According to r2SCAN meta-GGA, the (102) surface of BaBe4Si3 in P4/mmm (remark: perhaps lowered by a distortion) has a surface energy γ of 0.62 J m⁻².

According to r2SCAN meta-GGA, Ir2Si2U in P4/nmm, #129 (treated as non-magnetic) has a calculated density of 13.78 g/cm³, a cohesive energy per atom of 6.65 eV atom⁻¹ and a N(E_F) of 0.775 per eV per atom.

At the r2SCAN meta-GGA level, the (311) surface of Cu in Fm-3m shows a work function φ of 4.47 eV. In the lab, it shows a work function of 4.42 eV ((311) face).

According to r2SCAN meta-GGA, LaPd in Cmcm has a total magnetic moment per atom of 0.00 μB/atom.

According to r2SCAN meta-GGA, a (102)-oriented AcNRh surface in P4_2/mmc, #131 has a surface energy γ of 1.26 J m⁻².

According to r2SCAN meta-GGA, Mo4ReP5 in Amm2 has a V/N of 14.3 Å³/atom.

According to r²SCAN+rVV10, a (10-1)-oriented I2O4Pb5 surface in C2/m, #12 has a surface energy γ of 0.35 J m⁻².

According to DFT (PBE), the (131) surface of ThSi in Cmcm has a work function φ of 3.05 eV.

At the r²SCAN+U level, Co3Ga5La8O24 in R-3, #148 shows a total magnetic moment per atom of 0.00 μB/atom.

According to VASP (PBE), 2e15 cm⁻³ doped 4H-SiC of thickness 10 µm (remark: an upper limit) has a common logarithm of the tunnelling current at the onset of breakdown of -20 A/cm².

According to r²SCAN+rVV10, BaLuSb in I4/mmm, #139 has a calculated density of 7.01 g/cm³, an E_compound − E_competing phases of 51 meV atom⁻¹, a cohesive energy per atom of 4.16 eV atom⁻¹ and a N(E_F) of 0.64 per eV per atom.

According to HSE06 hybrid DFT, YSb2O4Cl in P4/mmm has a calculated E_g of 1.72 eV.

At the r2SCAN meta-GGA level, Al3C6Zr4 in R3m, #160 shows a total magnetic moment per atom of 0.00 μB/atom.

At the r2SCAN meta-GGA level, BiHg2Zr4N3 in P-3m1 shows a calculated density of 9.94 g/cm³, a cohesive energy per atom of 5.22 eV atom⁻¹ and a N(E_F) of 0.35 per eV per atom.

According to CCSD(T) embedded in MP2, AsH3 at a Si–Ge heterodimer on −2%-strained Si(100) has an E_bind (molecular adsorption) of 0.762 eV, a H-transfer activation energy E_a of 0.552 eV, a dissociative binding energy of 2.49 eV and an energy gain from molecular to dissociative adsorption of 1.73 eV.

At the r2SCAN meta-GGA level, a (112)-oriented B2CIr2La surface in I4/mmm, #139 shows a work function φ of 4.05 eV.

At the r²SCAN+D4 level, F2TeTh in Pmmn, #59 shows a total magnetic moment per atom of 0.00 μB/atom.

According to r²SCAN+rVV10, Li4S4Sn in I-42m, #121 has a V/N of 21.2 Å³/atom.

At the G₀W₀@r²SCAN level, CsMgCl3 in P63/mmc shows a calculated E_g^G₀W₀ of 8.58 eV. In the lab, it shows a band gap of 8.5 eV.

According to our DFT code (PBEsol), Si: the Si(001) surface with 1 As, 1 P, 1 Si and 2 H added, structure 9277b1 has an energy referenced to the starting point of -1.79 eV.

At the r2SCAN meta-GGA level, a (110)-oriented BRh surface in Cmcm, #63 shows a surface energy γ of 1.93 J m⁻².

According to r2SCAN meta-GGA, ordered Cs0.5Li1.5O in P-3m1, #164 has a total magnetic moment per atom of 0.00 μB/atom.

According to r2SCAN meta-GGA, B4Ru4Sc in I4_1/acd, #142 has a total magnetic moment per atom of 0.00 μB/atom.

According to r²SCAN+D4, monoclinic FOSc in P2_1/c, #14 has an E_form of -4.13 eV atom⁻¹.

At the r²SCAN+rVV10 level, LuO4SrTl in Pnma, #62 shows an E_form of -2.62 eV atom⁻¹.

According to r2SCAN meta-GGA, the (001) surface of AcMgSi in P4/nmm has a work function φ of 2.88 eV.

According to r²SCAN+rVV10, ordered GaSb0.25As0.75 in I-42m, #121 has a V/N of 23.9 Å³/atom.

At the r2SCAN meta-GGA level, Li3Mg2SbTe2 in I-4m2, #119 (anion: Te) shows a hydrolysis reaction energy ΔE for H2Te generation of -0.64 eV per H₂O.

At the r²SCAN+rVV10 level, O4PbSi in Cmcm, #63 shows a V/N of 12.6 Å³/atom.

At the r2SCAN meta-GGA level, a (101)-oriented AcGe2Ni surface in I4_1/amd, #141 (treated as non-magnetic) shows a surface energy γ of 1.08 J m⁻².

According to r2SCAN meta-GGA, Ge2IrLaZn in P4/nmm, #129 has a V/N of 19.5 Å³/atom.

According to HSE06 hybrid DFT, CaLi2O2 in P-3m1, #164 has a calculated E_g of 6.38 eV.